Computed values

Ta3Ni2C3 (I4/mmm) | DFT-r2SCAN | energy of formation: -0.48 eV per atom
NaSn2Sb2 (P-3m1) | DFT-r2SCAN | calculated band gap: 0.00 eV
titanium pyrophosphate (R-3) | r2SCAN+rVV10 | net moment: 0.00 μB per atom
Mn2O3(OH) (P21/m), pH: 13 | a Pourbaix diagram (r2SCAN+U, with tabulated energies of ions and oxides) | driving force to decompose in water at pH 13 and 1.23 V: 0.03 eV per atom | share of its atoms other than O and H that dissolve or leave as gas at pH 13 and 1.23 V: 0.0 % | volume of the solids with oxygen that it turns into at pH 13 and 1.23 V, over its own: 0.9
Ba4Al11Sn12 (I-43m) | r2SCAN+rVV10 | density: 4.85 g/cm³ | energy above competing phases: 74 meV/atom | cohesive energy: 3.64 eV/atom | states at Fermi level: 0.52 per eV per atom
copper manganese antimonide (P4/nmm) | DFT-r2SCAN | energy of formation: -0.08 eV per atom
ZrNi2Si2 (I4/mmm) | DFT-r2SCAN | energy of formation: -0.84 eV per atom
MgFe2F6 (C2/m) | r2SCAN+U | largest atomic moment: 3.48 μB | magnetisation: 0.44 T | lead of parallel spins over the best other order: -9 meV per magnetic atom
AgAuHgP2 (Cmcm), start: r²SCAN | G0W0@r2SCAN | least direct gap by G0W0 from r2SCAN: 0.37 eV | excess of the least direct gap over the band gap by G0W0 from r2SCAN: 0.00 eV
magnesium alanate (P-3m1) | DFT-r2SCAN | energy of formation: -0.08 eV per atom [expt.: formation enthalpy = -70.6 kJ/mol (powder, 298.15 K, calorimetry)]
cesium germanium bromide (P212121) | r2SCAN+rVV10 | density: 4.22 g/cm³ | energy above competing phases: 21 meV/atom | cohesive energy: 3.08 eV/atom
RaBaTi2S6 (P3m1) | DFT-r2SCAN | energy of formation: -1.94 eV per atom
Ba3ThZr2O9 (P63/mmc) | the learned potential PET-MAD, at its own relaxed structure and not DFT's | volume in a learned potential, at its own relaxed structure: 17.07 Å³ per atom | formation energy in a learned potential, at its own relaxed structures: -3.544 eV per atom | energy above rivals in a learned potential, at its own relaxed structures: 84 meV per atom
Rb2SnI6 (Fm-3m) | r2SCAN+rVV10 | density: 4.58 g/cm³ | cohesive energy: 2.54 eV/atom
SrFe2O4·H2O (Cm) | r2SCAN+rVV10 | largest atomic moment: 3.57 μB | magnetisation: 0.00 T | lead of parallel spins over the best other order: -371.6 meV per magnetic atom
B2P3 (Pm) | DFT-HSE06 | calculated band gap: 1.35 eV
Rb3NbS4 (I-43m) | DFT-HSE06 | calculated band gap: 3.22 eV
MoMnP (Pnma) | DFT-r2SCAN | density: 7.92 g/cm³ | energy above competing phases: 9 meV/atom | cohesive energy: 4.59 eV/atom | states at Fermi level: 0.45 per eV per atom
Gd2MnOs3 (P63/mmc) | DFT-r2SCAN | bulk modulus: 169 GPa
KHCO3 (P-1) | r2SCAN+rVV10 | energy of formation: -1.66 eV per atom
KAlO2 (P41212) | DFT-r2SCAN | density: 2.79 g/cm³ | energy above competing phases: 8 meV/atom | cohesive energy: 5.33 eV/atom
CeCo4PdP3 (Cmcm) | DFT-r2SCAN | largest atomic moment: 1.40 μB | magnetisation: 0.48 T | size of the spin polarisation at Fermi level: 61 % | lead of parallel spins over the best other order: 17 meV per magnetic atom
CsCd2Se3 (C2) | G0W0 with spin-orbit coupling | calculated band gap: 2.60 eV
Tl2HgGeTe4 (I-42m) | DFT-HSE06 | calculated least direct gap: 0.91 eV